Computed values

crystal; space group; system; experiment; functional; remark; mean atomic volume [Å³/atom]
zinc-blende indium monophosphide; F-43m, no. 216; -; volume 25.03 Å³/atom (diffraction); SevenNet-0+D3(BJ) (machine-learned potential); -; 25.5
orthorhombic Ca2 Cr2 O5; Pbam, no. 55; +2% (001) biaxial strain; -; PBEsol; not the ground state; 11.6
A15 Ta3Au; Pm-3n; -; volume 17.78 Å³/atom (diffraction); EAM (force field); -; 18.9
orthorhombic Al3 C3 Er2 V4; Cmcm, no. 63; -; -; PBE; -; 14.2